formula; symmetry; case; experimental value; theory; remark; result
NbWC2; P4/mmm; lattice fixed to that of TaNbC2; -; GGA-PBEsol; -; Debye temperature derived from elastic moduli 598.1 K
MoNaC3; Pm-3m; lattice fixed to that of NaMoO3; -; GGA-PBE; -; calculated band gap 0.00 eV
HfLi4CO6; C2; -; -; r²SCAN; -; enthalpy of formation -2.36 eV atom⁻¹
MnSrSbF; P4/nmm; -; -; HSEsol; -; magnetization M 0.00 Bohr magnetons per atom
Mo3WS4Se4; Cm; uniaxial strain ∥ [001]: +4.5%; -; GFN1-xTB (tight binding); -; hole eff. mass (directional harmonic avg.) 1.970 m_0
layered perovskite Sr2MoO4; I4/mmm; -; -; DFT-LDA; -; DOS within ~0.2 eV of E_F 0.351 states/eV per atom
Ge5Si7; Cm; +1% biaxial strain in (001), no Poisson relaxation; -; GGA-PBEsol; -; "mean nearest-neighbor separation 2.392 Å; d_min(Ge–first shell) 2.408 Å; longest Ge–neighbour distance in the first coordination sphere 2.482 Å"
B1 PbTe; -; +0.8% (111) biaxial strain; unstrained PbTe (Fm-3m): volume 33.73 Å³/atom (diffraction); PET-OMat-S (machine-learned potential); -; volume 35.7 Å³ per atom
Cd3Al2O6; R3m; -; -; SevenNet-0 (machine-learned potential); -; C44 19.12 GPa
Li3PTe4; I-42m; -; -; GGA-PBE; -; volume 30.0 Å³ per atom
Pt2NbSe3S3; -; sheet; -; LDA (VWN); -; total DOS at the Fermi energy 0.351 states/eV per atom
Zn2SeTe; R3m; -; -; r²SCAN; -; volume 25.4 Å³ per atom
SnSi2; I-4m2; +1.6% (110) biaxial strain; -; DFT-LDA; doubtful: the gap is so narrow that the bands may be crossed or inverted; calculated minimum vertical band gap 0.186 eV
ScYO3; P3m1; -; -; r²SCAN; -; volume 12.4 Å³ per atom
dhcp Al; P63/mmc; -; -; PW91; doubtful; average electron speed at the Fermi level 12.56 10⁵ m/s
Co3BGe; I4/mcm; -; -; GGA-PBE; -; highest spin moment of any atom 0.810 μB